1. InHS2 (space group Pmn21): HSE06 calculated energy gap 1.91 eV
2. Na3Li(SO4)2 (space group P-3m1): r²SCAN+rVV10 (remark: without LO-TO splitting) highest-frequency Γ mode without LO–TO splitting 1243 cm⁻¹
3. HgCl2 (space group Pnma): r²SCAN+rVV10 highest Γ-point phonon frequency without LO–TO splitting 373 cm⁻¹, wavenumber of the most intense Raman band 304 cm⁻¹, Raman efficiency of the most intense line above 50 cm⁻¹ 1184.6 10⁻⁹ per cm and steradian, differential Raman cross-section per unit volume summed over all non-LO lines above 50 cm⁻¹ 2296.5 10⁻⁹ per cm and steradian, integrated intensity of the strongest Raman peak relative to the total above 50 cm⁻¹ (LO modes excluded) 52 %
4. Na3AuS2 (space group R-3c): r²SCAN+rVV10 calculated density 4.03 g/cm³, energy relative to the most stable decomposition products -19 meV per atom, cohesive energy of the solid 3.26 eV atom⁻¹
5. Hf2Zr2B2Cl3 (space group R3m), wavelength: 633, thickness: 10: r²SCAN, for the best-conducting or the mean polarisation lowest plasmon energy (best-conducting or mean polarization) 20.51 eV, photon energy for an interband contribution of 1 to the imaginary permittivity (light polarized along the best-conducting direction or polarization-averaged) 0.46 eV
6. TlCuHfS3 (space group Cmcm): HSE06 calculated energy gap 1.75 eV
7. WSb2O6 (space group Fmm2): HSE06 calculated energy gap 3.22 eV [experiment: WSb2O6 (P-1): band gap 2.38 eV (nanostructure, UV-vis absorption edge of a suspension)]
8. Zn5N2Te2 (space group C2): r2SCAN net magnetic moment μ 0.00 μ_B/atom
9. NaLi2BN2 (space group I4mm): r²SCAN, of the electrons alone, at long wavelengths RI 1.795, optical anisotropy Δn 0.231
10. KPt2Al2 (space group I4/mmm): r²SCAN+rVV10 net magnetic moment μ 0.00 μ_B/atom
11. PbLaO2Cl (space group C2/m): r2SCAN calculated energy gap 3.35 eV
12. BaTiO3 (space group P4bm): r2SCAN cell volume per atom 13.0 Å^3/atom [experiment: BaTiO3 (R3m): volume 12.84 Å³/atom (diffraction)]
13. YIrGe (space group Pnma): r²SCAN, from the Fermi surface average plasma frequency 2.66 eV
14. CaZn2N2 (space group P-3m1): an optimally tuned hybrid (PBE-based) tuned short-range exact-exchange mixing parameter 16.7 %, spread Ω of the Wannier function used in the optimal tuning 1.76 Å²
15. NiSiP2 (space group P-4m2): r2SCAN net magnetic moment μ 0.00 μ_B/atom
16. V3O6(PO4) (space group P-4): r²SCAN+rVV10 bulk modulus K 49 GPa
17. Ca2(CN2)F2 (space group P2_1/m): r²SCAN, on the structure from HSE06 ε_∞ (r2SCAN) 2.72
18. K2NbO3(OH) (space group Pc): r2SCAN E_form -2.28 eV atom⁻¹
19. Sr2PtN (space group Cmcm): rev-vdW-DF2 E_form -0.60 eV atom⁻¹
20. ScIrSi (space group Pnma): r²SCAN, for the best-conducting or the mean polarisation lowest plasmon energy (best-conducting or mean polarization) 19.87 eV
21. InSnSeCl (space group Pmn2_1): r2SCAN effective electron mass m_n* in the direction of lowest mass 0.15 m0, electron effective mass in the heaviest direction 0.46 m0, DOS effective mass of electrons m_de 0.38 m0, splitting between the lowest and next conduction bands at the conduction band minimum 0.87 eV, minimum CB to CB+1 separation ΔE_min around the CBM 0.65 eV, minimum eigenvalue of the hole effective-mass tensor 0.18 m0
22. ZnHfF6 (space group R-3): HSE06 calculated direct band gap 9.17 eV
23. TiReTc2 (space group Fm-3m): r2SCAN calculated energy gap 0.00 eV
24. Li2Mo3Ir15 (space group Cmmm): PBEsol calculated energy gap 0.00 eV
25. Li2TlGaS4 (space group I-4): r2SCAN calculated density 3.96 g/cm³, energy relative to the most stable decomposition products 0 meV per atom, cohesive energy of the solid 3.46 eV atom⁻¹
26. TlPbF3 (space group R3c): HSE06 ε_s 20.8
27. K3TlF4 (space group I4/mmm): r2SCAN DOS effective mass of electrons m_de 3.01 m0, effective electron mass m_n* in the direction of lowest mass 0.70 m0, electron effective mass in the heaviest direction 2.72 m0, splitting between the lowest and next conduction bands at the conduction band minimum 0.72 eV, hole DOS mass 1.94 m0, minimum eigenvalue of the hole effective-mass tensor 0.54 m0
28. KPt2S3 (space group R-3m): r2SCAN ε_s 10.6
29. ThRhBi (space group F-43m): r2SCAN r2SCAN high-frequency relative permittivity 20.20
30. Mg3Co4Ge4 (space group I-43m): r2SCAN cell volume per atom 15.7 Å^3/atom
31. Hg(SCN)2 (space group C2/m): DD-r²SCANH with spin-orbit coupling E_g^dir − E_g (DD-r2SCANH) 0.18 eV
32. SrCeN2 (space group R-3m): r2SCAN E_form -1.40 eV atom⁻¹